DFT results

| Formula | Symmetry | System | Functional | Remark | Result | observed |
|---|---|---|---|---|---|---|
| wurtzite indium monophosphide | P6₃mc | - | HSE03 | - | calculated min. direct gap 1.094 eV | InP (P63mc): band gap = 1.42 eV (nanostructure, 300 K, photoluminescence) |
| Cd₃SSeTe | Imm2 | biaxial ε∥ = +1%, (001) plane | PBE | - | E_strained − E_unstrained 0.655 meV/atom; average of the two in-plane principal stresses (tension taken as positive) 0.408 GPa | - |
| Ge₂Si | Imm2 | - | CHGNet 0.3.0 (machine-learned potential) | - | average volume per atom 22.7 Å³/atom | - |
| Ba2Bi2O2Se3 | C2/m | -0.75% uniaxial strain along [010] | PBEsol | - | conduction-band effective mass 0.34 m_0 | - |
| B2 ruthenium monoaluminide | Pm3̄m | biaxial ε∥ = -2.4%, (001) plane | PBEsol | - | lowest ω_opt(Γ) (< 0 if imaginary) 333.6 1/cm | - |
| HfTiSbP | P3m1 | P3m1 order with 25% unlike pairs | PBE | - | average volume per atom 19.4 Å³/atom | - |
| Al₂CS | R3m | - | PBE | - | average volume per atom 15.7 Å³/atom | - |
| HfSiC₂ | R3m | - | rSCAN | doubtful: it includes the strain energy of another functional's geometry | formation enthalpy -0.13 eV/atom | - |